compound  symmetry  method  remark  B_0 [GPa]  lab value
α-Mg3Bi2  P-3m1  SevenNet-0 (machine-learned potential)  -  29  bulk modulus 38.4 GPa (resonant ultrasound spectroscopy)
lanthanum aluminum germanide (LaAlGe)  No. 109  PBEsol  -  79  -
Cs2AuAlI6  No. 123  MACE-MPA-0 (machine-learned potential)  -  18  -
germanium monosulfide (GeS)  No. 160  PBEsol  -  54  GeS (alpha-SnS type, Pnma): bulk modulus 40.7 GPa
CuAlSn2O6  R3  rigid-ion Morse (force field)  -  164  -
ordered Sn0.5Ge0.5  No. 216  PBEsol  -  52  -
face-centered cubic gold  -  vdW-DF2  -  95  bulk modulus 167 GPa (fcc, commercial purity)
cadmium chloride (CdCl2)  No. 58  PBEsol  -  33  -
ordered Ga0.5Al1.5O3  No. 148  r2SCAN  -  206  -
PbGe  No. 216  PBEsol  -  42  -
HfMo3N4  P-3m1  PET-MAD-S 1.6 (machine-learned potential)  -  297  -
Ag3In5Sn3Sb  No. 38  PET-OMat-S (machine-learned potential)  doubtful: it relaxed to a cell whose proportions differ from the given one's by over 8%  37  -